Computed values

compound & symmetry & case & functional & remark & result & lab value \\
\hline
2H-SiC & P63mc & (10-10) surface, 21.4 Å film, hydrogen-capped & r2SCAN meta-GGA & - & calculated band gap E$_g$ 2.81 eV & bulk SiC (2H, P63mc): band gap = 3.2 eV \\
Sn2ZnO3 & P21/m & sheet, 2 layers & HSE03 & - & calculated smallest direct gap 2.156 eV & - \\
monoclinic ZnSiO$_3$ & C2/m, No. 12 & - & DFT (PBE) & - & effective mass of electrons 0.31 m_e & - \\
hexagonal AlB$_3$N$_4$ & P$\bar{6}$m2, No. 187 & - & SCAN & - & calculated band gap E$_g$ 3.76 eV & - \\
cubic BaTiO3 & Pm-3m & - & PET-MAD-S 1.6 (machine-learned potential) & - & volume 12.7 Å³/atom & volume = 13.61 Å³/atom (diffraction) \\
β-HGaO$_2$ & - & - & DFT (PBE) & - & mass per unit volume 5.175 g/cm^3; mean nearest-neighbor separation 1.394 angstrom; lattice parameter along the a axis 3.005 angstrom; lattice constant b 4.393 angstrom; unit-cell edge length c 4.994 angstrom; average distance between Ga and its 6 nearest neighbours 2.035 angstrom & HGaO2 (orthorhombic, Pnma): density = 5.2 g/cm³ \\
Ti3W & Fm-3m & - & vdW-DF-cx & doubtful: it includes the strain energy of another functional's geometry & mixing energy relative to W and Ti in the Im$\bar{3}$m structure -37.43 meV/atom & - \\
Ge3SSeTe & Cm & - & rev-vdW-DF2 & doubtful: the gap is so narrow that the bands may be crossed or inverted & calculated smallest direct gap 0.099 eV & - \\
Cd5ZnSSe5 & Cm & - & DFT (PBE) & - & ΔH$_f$ -0.63 eV atom⁻¹ & - \\
rock-salt NaBr & Fm-3m & - & DFT (PBEsol) & - & volume 26.1 Å³/atom & volume = 26.64 Å³/atom (diffraction) \\
rhombohedral LiCa$_3$MgB$_3$N$_6$ & R$\bar{3}$m, No. 166 & - & DFT (PBEsol) & - & ⟨ε$_∞$⟩ 4.609; orientationally averaged refractive index in the long-wavelength limit 2.147; linear birefringence (e-ray index minus o-ray index) -0.037 & - \\
YOI & P4/nmm & - & PBE+D3(BJ) & - & lattice parameter along the a axis 3.914 angstrom; unit-cell edge length c 9.112 angstrom; mass per unit volume 5.515 g/cm^3; mean nearest-neighbor separation 2.612 angstrom; average distance between Y and its 4 nearest neighbours 2.242 angstrom & a = 3.93 Å \\
cubic LuNiZnIn & F$\bar{4}$3m, No. 216 & (110) face, 4.6 Å film & PET-OMat-S (machine-learned potential) & - & surface energy γ 0.91 J m-2 & - \\
hexagonal HfMoN$_2$ & P$\bar{6}$m2, No. 187 & - & DFT (PBEsol) & - & ΔH$_f$ -1.06 eV atom⁻¹ & - \\
tetragonal LiBeAs & P4/nmm, No. 129 & (001) face, 12.1 Å film & PBEsol+D3(BJ) & - & surface energy γ 0.75 J m-2 & - \\
tetragonal Zr$_2$GeSiO$_8$ & I$\bar{4}$, No. 82 & - & DFT (PBE) & - & lattice parameter along the a axis 4.843 angstrom; unit-cell edge length c 10.67 angstrom & - \\
trigonal W$_2$S$_3$Te & P3m1, No. 156 & neutral S monovacancy (VS) (site 3 of 3), 24-atom cell, from the pure elements & MACE-MPA-0+D3(BJ) (machine-learned potential) & - & E$_f$ 3.61 eV & - \\
D0c Pt$_3$Al & - & - & EAM (force field) & doubtful & volume 15.0 Å³/atom & - \\
cubic BeNi & Pm$\bar{3}$m, No. 221 & (110) face, 9.1 Å film & DFT (PBEsol) & - & mean nearest-neighbor separation 2.216 angstrom; film thickness (nucleus to nucleus) 7.422 angstrom; shortest interatomic distance 2.183 angstrom & - \\
monoclinic HfSn$_4$S$_{10}$ & C2/m, No. 12 & sheet, 1 layer & DFT-LDA & doubtful: the k-mesh, or the interpolation on it, may be too coarse & hole effective mass m$_h$* harmonically averaged over directions 0.343 m_e & - \\
1T-HfS$_2$ & P$\bar{3}$m1, No. 164 & neutral S self-interstitial (S$_\text{i}$), under -3% of biaxial strain in the (0001) plane, 27-atom cell, Hf-rich & vdW-DF2 & doubtful: it includes the strain energy of another functional's geometry & E$_f$ 6.15 eV & - \\
orthorhombic Mg$_3$ZnO$_4$ & Cmmm, No. 65 & Bi substitutional on Mg (BiMg) (site 1 of 2), 1 in 18 & DFT (PBE) & - & calculated maximum bandgap in the neighbourhood of the Fermi energy 2.531 eV; calculated energy separation between the highest filled and lowest empty states 0.000 eV & - \\
C1b AuMnSn & - & Zn substitutional on Mn (ZnMn), 12.5% Zn & DFT (PBEsol) & - & N(E) within ~0.4 eV of E$_F$ 0.324 states/eV per atom; spin polarisation near the Fermi level 20.91 %; net spin magnetization integrated over the cell 28.14 Bohr magnetons; max. atomic spin moment m$_s$ 3.909 Bohr magnetons & - \\
trigonal Ti$_4$Al$_2$CN & P$\bar{3}$m1, No. 164 & (10$\bar{1}$0) face, 10.4 Å film & DFT (PBE) & doubtful: it includes the strain energy of another functional's geometry & surface energy γ 2.60 J m-2 & - \\